Calculated properties

formula	space group	case	method	mean atomic volume [Å³ per atom]	expt.
IrPt	I41/amd	-	GGA-PBEsol	14.5	-
Ti₂MgO₄	Cmcm	-	GFN1-xTB (tight binding)	8.8	-
C₆H₁₂N₃OP	R3m	-	HSE06+D3	7.9	volume = 7.89 Å³/atom (diffraction)
ZnLiSeH	R-3m	-	r²SCAN	16.1	-
V₂Mg₂O₇	P-1	under uniaxial strain of -0.5% in the [010] direction	r2SCAN+rVV10	11.9	unstrained V2Mg2O7 (P-1): volume = 12.13 Å³/atom (diffraction)
ZnLuF₅	C2/c	-	PET-OMat-S (machine-learned potential)	14.4	-
Heusler GaFe₂Ti	-	+0.75% biaxial strain parallel to (001)	GGA-PBEsol	12.0	unstrained GaFe2Ti (Fm-3m): volume = 12.54 Å³/atom (diffraction)
Ti2VTe4	P-1	-	CHGNet 0.3.0 (machine-learned potential)	24.1	-